Compound & Space group & Case & Method & Remark & Result & experimental value \\
\hline
F$_6$Li$_2$MgMn & R3 & neutral $\mathrm{V_{Mg}}$ center, 40-atom supercell & r2SCAN+rVV10 & - & total spin moment per cell 18 Bohr magnetons; maximum site-projected spin moment 4.386 Bohr magnetons & - \\
Al$_5$B$_2$N$_7$ & R3m & $\mathrm{Si_{B}}$ center (site 2 of 2), 25% Si doping & r2SCAN meta-GGA & - & unit-cell parameter a 2.994 Å; cell parameter along the c axis 50.99 Å; average nearest-neighbor distance at the doped site 1.757 Å; relative variation of the volume per atom 2.945 % & - \\
Ti2Si2MoC5 & R3m & neutral Ti-on-Si antisite (site 2 of 2), 40-atom cell, from the pure elements & r2SCAN meta-GGA & - & formation energy E$_f$ -0.15 eV & - \\
AuPt$_2$Sn$_6$ & P$\bar{3}$1m & (10$\bar{1}$0) surface plane, 5.8-Å-thick slab & r2SCAN meta-GGA & - & DOS within ~0.2 eV of E$_F$ 0.417 states/eV per atom & - \\
Bi$_2$CaO$_6$Zr & R3 & $\mathrm{Sn_{Bi}}$ center (site 2 of 2), 1/8 substitution & HISS & - & computed energy of the lowest unoccupied state relative to the highest occupied state 1.968 eV; total spin moment per cell 1 Bohr magnetons; maximum site-projected spin moment 0.197 Bohr magnetons & - \\
La2WN4 & Fddd & (001) surface, 9.8 Å film & DFT (PBEsol) & - & IP 4.99 eV & - \\
tetragonal IrV & - & (101) surface plane, 17.4-Å-thick slab & DFT-LDA & - & computed band-gap energy 0.00 eV & - \\
WPt2Ni2 & C2/m & (110) surface, 9.5 Å film & DFT (PBEsol) & - & computed band-gap energy 0.00 eV & - \\
Al$_2$CoTa & P4/mmm & (110) surface plane, 12.0-Å-thick slab & HSE06 hybrid DFT & doubtful & vacuum work function 4.42 eV & - \\
ordered Fe$_3$Sn$_{0.5}$Si$_{0.5}$ & P4/mmm & $\mathrm{Al_{Fe}}$ center (8-fold site), 1/24 substitution & DFT (PBEsol) & - & DOS within ~0.4 eV of E$_F$ 0.954 states/eV per atom; spin polarization ratio near the Fermi energy -13.94 %; total spin moment per cell 38.44 Bohr magnetons; maximum site-projected spin moment 2.659 Bohr magnetons & - \\
A15 SbV$_3$ & - & $\mathrm{Bi_{Sb}}$ center, 1/8 substitution & optB88-vdW & doubtful: it includes the strain energy of another functional's geometry & substitutional energy 1.39 eV & - \\
CdSSeZn & P$\bar{4}$m2 & $\mathrm{Te_{S}}$ center, 1/8 substitution & HSE06 hybrid DFT & - & computed largest spacing between adjacent energy levels near the Fermi level 1.932 eV; computed energy of the lowest unoccupied state relative to the highest occupied state 1.932 eV & Cd0.5Zn0.5S0.5Se0.5 (wurtzite, P63mc): band gap 2.45 eV (film, 300 K, optical transmission) \\
Cs2PbF6 & P-3m1 & - & PET-MAD-S 1.6 (machine-learned potential) & - & average volume per atom 19.9 A^3/atom & - \\
OZr$_4$ & Pm$\bar{3}$m & neutral $\mathrm{V_{O}}$ center, 40-atom supercell & r2SCAN meta-GGA & - & average outward displacement of the defect's nearest neighbors -0.007 Å; largest displacement of a host atom 0.020 Å & - \\
AlGa$_5$P$_4$Sb$_2$ & Pmm2 & $\mathrm{Te_{Sb}}$ center, 1/8 substitution & r2SCAN+D3(BJ)-ATM & - & substitutional energy 0.48 eV & - \\
AlCoFe$_4$ & P4/mmm & (110) surface plane, 7.9-Å-thick slab & r2SCAN+rVV10 & - & vacuum work function 4.84 eV & - \\
PtS$_6$Sn$_2$ & R$\bar{3}$ & - & PET-OMat-S+D3(BJ) (machine-learned potential) & doubtful: it relaxed to a cell whose proportions differ from the given one's by over 8% & K$_0$ 40 GPa & - \\
Au$_4$Ca$_2$O$_7$S & P1 & pair arrangement: intermediate & r2SCAN+rVV10 & - & pairwise interaction energy ΔE$_{int}$ (positive = repulsive) -0.106 eV & - \\
Co$_4$Ni & Immm & - & PET-OMat-S (machine-learned potential) & - & minimum optical phonon frequency ω$_{min}$ at the Γ point (imaginary modes negative) 114.7 cm^-1 & - \\
BeLi$_2$Sn & F$\bar{4}$3m & - & WC & - & computed band-gap energy 0.00 eV & - \\
B$_8$Fe$_7$Mn & Cm & - & PET-OMat-S (machine-learned potential) & - & K$_0$ 248 GPa & - \\
AgIn$_2$SbTe$_2$ & Cmc2$_1$ & - & PET-MAD-S 1.6+D3(BJ) (machine-learned potential) & - & VRH shear modulus G 11.94 GPa; Young's modulus (Voigt–Reuss–Hill average) 32.15 GPa; Hill-averaged Poisson ratio 0.347; v$_L$ (polycrystal) 2.961 km s⁻¹; v$_t$ (polycrystal) 1.433 km s⁻¹; elastic Debye temperature θ$_D$ 148.0 K & - \\
B$_3$N$_6$NaPb$_2$Sr$_2$ & Fmmm & - & HSE06 hybrid DFT & doubtful: the cell and its end members may not have kept one structure & energy relative to the composition-weighted average of NaSr$_4$B$_3$N$_6$ and NaPb$_4$B$_3$N$_6$ in their Im$\bar{3}$m forms -9.314 meV per atom & - \\
InPd$_6$Sn & P$\bar{6}$m2 & - & r2SCAN meta-GGA & - & E$_f$ -0.48 eV atom⁻¹ & - \\
CN$_2$Ti$_2$V & I4/mmm & (001) surface plane, 12.7-Å-thick slab & HISS & - & vacuum work function 2.97 eV & - \\
Mg$_4$Pt$_5$Ti & P4/mmm & (110) surface plane, 8.3-Å-thick slab & HSE06 hybrid DFT & - & computed band-gap energy 0.00 eV & - \\
Na8SbSe7 & Cm & middle pair & MACE-MPA-0 (machine-learned potential) & - & pairwise interaction energy ΔE$_{int}$ (positive = repulsive) -0.603 eV & - \\
La3Ag4Sn2Ge2 & C2/m & (110) surface, 12.9 Å film & DFT (PBEsol) & - & DOS within ~0.2 eV of E$_F$ 0.610 states/eV per atom & - \\
BaLaMgO$_6$Ru & I$\bar{4}$ & $\mathrm{Rb_{Ba}}$ center, 1/4 substitution & vdW-DF2 & not the ground state & total spin moment per cell 11 Bohr magnetons; maximum site-projected spin moment 1.730 Bohr magnetons & - \\
Os$_2$U & P6$_3$/mmc & (10$\bar{1}$0) surface plane, 4.7-Å-thick slab & r2SCAN meta-GGA & - & vacuum work function 3.69 eV & - \\
Rb2Na3Br5 & C2/m & neutral Br vacancy (next to 4 Na), 30-atom cell, from the pure elements & PET-OMat-S (machine-learned potential) & - & formation energy E$_f$ 3.65 eV & - \\
NiPt$_4$ & I4/m & (110) surface plane, 4.3-Å-thick slab & r2SCAN meta-GGA & - & mean nearest-neighbour distance 2.582 Å; film thickness (nucleus to nucleus) 3.016 Å; shortest interatomic distance d$_{min}$ 2.571 Å & - \\